Simulation summary

VASP (PBE, rigid bands) predicts that CN|Si3Ge1|Br at +1% strain with 12×10¹² holes per cm² has a Stark shift of the band gap of -140 meV and a capacitive equivalent oxide thickness (CET) of 1.85 nm.

r2SCAN+rVV10 predicts that F$_{6}$GaInTl$_{2}$ (No. 225) has a density ρ of 6.83 g/cm^3, a decomposition energy (negative if stable) of 59 meV atom⁻¹ and an E$_{coh}$ of 3.89 eV/atom.

Our DFT code (PBEsol) gives SiC: 4H-SiC with 3 O added, structure af42e9 an E$_{rel}$ (start = 0) of 1.09 eV.

RPBE predicts that the (102) face of As$_{2}$CuY (No. 129) has an E$_{ad}$ of H using RPBE of -0.12 eV, an E$_{ad}$ of N using RPBE of 0.69 eV and a ΔE_H* − ΔE_N* (RPBE) of -0.81 eV.

r2SCAN+rVV10 gives BiHgRe$_{3}$Ti$_{4}$ (No. 107) a magnetization M of 0.0 μB per atom.

r2SCAN+rVV10 predicts that Cs$_{2}$S$_{3}$ (No. 36) has a volume per atom of 33 Å3/atom. Measurements on it find a volume of 34.21 Å³/atom (diffraction).

VASP (PBE) predicts that 10 µm of 2H-GaP, doped to 6e15 cm⁻³ has a V_(BR) of 149 V, a critical electric field strength E$_{cr}$ of 0.535 MV/cm, an electric field for an electron ionisation coefficient of 10⁴ cm⁻¹ of 0.543 MV/cm and a drift velocity of electrons at breakdown of 0.621 10⁷ cm/s.

r2SCAN predicts that orthorhombic Mo$_{2}$O$_{8}$Zr has a density ρ of 3.42 g/cm^3, a decomposition energy (negative if stable) of 8 meV atom⁻¹ and an E$_{coh}$ of 6.13 eV/atom. In the lab, Mo2O8Zr (monoclinic, C2/c) shows a density of 4.771 g/cm³ (powder, X-ray density, X-ray diffraction).

PBE gives CaPtAl2 (Cmcm) a theoretical band gap E$_{g}$ of 0.0 eV.

r2SCAN predicts that L12 YPt3 (Pm-3m) has a magnetization M of 0.0 μB per atom.

r2SCAN, against HSE06's band edges gives H in an interstitial position (H$_{\mathrm{i}}$) in S$_{4}$Y$_{2}$Zn (No. 227) a distance of the deepest charge transition level from the closer band edge of 0.09 eV, a donor level below the CBM of 0.09 eV and an interstitial hydrogen acceptor energy E$_{A}$ − E$_{V}$ of 1.56 eV.

r2SCAN gives Au$_{3}$Mg$_{2}$O$_{6}$Pa (No. 193) a magnetization M of 0.0 μB per atom.